Computed values

- FeSi-type RuSi in P213: PBE bulk modulus B<sub>0</sub> 208 GPa
- 8H-SiC in P63mc, -1.5% uniaxial strain along [0001]: GFN1-xTB (tight binding) volume 11.2 A^3/atom [expt.: unstrained SiC (8-layer polytype, P63mc): volume 10.34 Å³/atom (diffraction)]
- Cd<sub>3</sub>Se<sub>2</sub>Te in Cmc2<sub>1</sub>, #36, under uniaxial strain of -2.4% in the [100] direction: r²SCAN lowest zone-centre optic mode frequency (negative when imaginary) 30.84 cm-1
- CrTe2, sheet, +0.8% uniaxial strain along a shortest lattice vector: PET-OMat-S (machine-learned potential) total energy per atom referenced to zero strain 0.153 meV per atom, uniaxial membrane stress (negative in compression) 0.178 N/m
- Fe<sub>2</sub>CoPd<sub>3</sub>Ni<sub>2</sub> in Pmmm, #47, (100) plane strained biaxially by -1.5%: LDA (remark: doubtful) DOS near E<sub>F</sub> (about ±0.2 eV) 0.721 states/eV per atom
- zinc-blende cadmium sulfide in F-43m, #216, (001) plane strained biaxially by +2%: PBE lowest zone-centre optic mode frequency (negative when imaginary) 205.9 cm-1
- TlCl (thallium chloride) in Fm-3m, #225, +2.25% [001] uniaxial strain, lateral dimensions fixed: PBE (remark: without LO-TO splitting) highest optical phonon frequency at Γ 60 cm-1 [expt.: unstrained TlCl (Pm-3m): zone-centre TO phonon 63.7 cm⁻¹ (table mostly at 300 K)]
- hexagonal rhenium diboride in P6<sub>3</sub>/mmc, #194, under uniaxial strain of -2% in the [1-100] direction: PBEsol (remark: without LO-TO splitting) highest optical phonon frequency at Γ 804 cm-1
- Ba<sub>4</sub>AlSn<sub>3</sub> in Pmm2, #25: RPBE volume 41.2 A^3/atom
- ordered W<sub>0.5</sub>Mo<sub>0.5</sub>S<sub>2</sub> in R3m, #160, (0001) plane strained biaxially by +1.5%: r²SCAN directionally averaged hole effective mass (harmonic mean) 0.573 m_0
- Mn<sub>2</sub>Nb<sub>2</sub>O<sub>7</sub> in Fd-3m, #227: PBE+U volume 12.8 A^3/atom
- Li<sub>4</sub>TiVO<sub>6</sub> in C2/c, #15: PBE+U unit cell dimension a 5.083 Å, b-axis length 8.806 Å, unit-cell edge length c 9.775 Å, β angle of the conventional unit cell 99.90 degrees
- Ru<sub>6</sub>Ge<sub>2</sub>Si in P-6, #174, (0001) plane strained biaxially by -0.5%: PBEsol unit cell dimension a 6.106 Å, unit-cell edge length c 3.836 Å, crystallographic density D<sub>x</sub> 10.45 g/cm^3, mean nearest-neighbour distance 2.394 Å, shortest Ru nearest-neighbour distance 2.304 Å, d<sub>max</sub> from Ru to its first coordination shell 2.985 Å
- Ge<sub>3</sub>As<sub>4</sub> in P6<sub>3</sub>/m, #176: r²SCAN crystallographic density D<sub>x</sub> 4.555 g/cm^3, mean nearest-neighbour distance 2.469 Å, unit cell dimension a 10.38 Å, unit-cell edge length c 4.045 Å, average of the 3 shortest interatomic distances from the As site 2.480 Å
- rhombohedral barium titanate: PET-OMAD-S (machine-learned potential) volume 12.8 A^3/atom [expt.: volume 12.84 Å³/atom (diffraction)]
- ordered In<sub>0.25</sub>Ga<sub>0.75</sub>P in P-4m2, #115: GFN1-xTB (tight binding) modulus of rigidity (Hill average) 36.01 GPa, Hill-averaged Young's modulus 92.66 GPa, elastic stiffness coefficient c<sub>11</sub> 125.6 GPa, elastic stiffness coefficient c<sub>12</sub> 34.50 GPa, elastic stiffness coefficient c<sub>13</sub> 55.95 GPa, elastic stiffness coefficient c<sub>33</sub> 107.3 GPa